Simulation summary

Task: estimate the DFT-PBEsol result for orthorhombic HZO [Pmn2_1] (ε_[100] = -1.5%, uniaxial).
Answer: energy relative to the unstrained cell 1.965 meV/atom and uniaxial stress, positive in tension -4.290 GPa

Task: estimate the BEEF-vdW result for MgSc2Te4 [R-3m] (remark: doubtful).
Answer: mean electron effective mass 0.68 electron masses

Task: estimate the MACE-MPA-0 (machine-learned potential) result for cubic Nb3CuN [Pm-3m].
Answer: lowest optical phonon at the zone centre (negative if imaginary) 117.9 cm⁻¹

Task: estimate the DFT-r2SCAN result for tetragonal Pt4GeSi [P4/mmm].
Answer: volume 16 Å³ per atom

Task: estimate the PET-OMat-S (machine-learned potential) result for LiCuGa2S4 [I-42m].
Answer: highest zone-centre vibration of the computed cell 409.2 cm⁻¹

Q: What does DFT-PBEsol give for SnGe2SiO8 [Cmmm]?
A: The bulk modulus is 229 GPa.

Task: estimate the DFT (LDA) result for Rb2NaRhI2Br4 [C2/m].
Answer: volume 31 Å³ per atom

Task: estimate the DFT-HSE06 result for rhombohedral HgZn4SSe4 [R3m].
Answer: theoretical band gap 1.2 eV

Task: estimate the DFT-HSE06 result for LiCo2GaO4 [I-42m] (remark: not the ground state).
Answer: volume 11 Å³ per atom

Q: What does EAM (force field) give for orthorhombic W2AuPd3 [Pmm2] (ε_[001] = +1.6%, uniaxial)?
A: The volume is 17 Å³ per atom.

Q: What does DFT-r2SCAN give for ferroelectric LiTaO3 [R3c] (-3% uniaxial strain along [0001])?
A: The mean transverse strain is 0.901 %.

Q: What does PET-MAD-S 1.6 (machine-learned potential) give for rhombohedral Rb2I2BrCl3 [R3m]?
A: The shear modulus (Hill average) is 3.59 GPa, the Young's modulus (Hill average) is 9.77 GPa, the highest zone-centre vibration of the computed cell is 256.8 cm⁻¹, the energy of mixing from RbIBr2 and RbICl2 in the R-3m structure is 3.215 meV/atom, the Poisson's ratio (Hill average) is 0.360 and the longitudinal speed of sound in a polycrystal is 2.126 km/s.

Q: What does DFT-r2SCAN give for Ti3O [R-3c]?
A: The formation energy is -1.5 eV per atom.

Task: estimate the PBEsol+DMFT result for trigonal NiPSe [P3m1] (lattice parameters set to NiPTe values).
Answer: theoretical band gap 0.0 eV

Task: estimate the MACE-MPA-0 (machine-learned potential) result for CsCl-type PdCu.
Answer: volume 14 Å³ per atom
Measurements on it find a volume of 13.34 Å³/atom (diffraction).

Q: What does r²SCAN+D3(BJ) give for trigonal Hf4TiS6Se4 [P3m1] (ε_[1-100] = +1%, uniaxial)?
A: The energy relative to the unstrained cell is 0.934 meV/atom and the uniaxial stress, positive in tension is 1.306 GPa.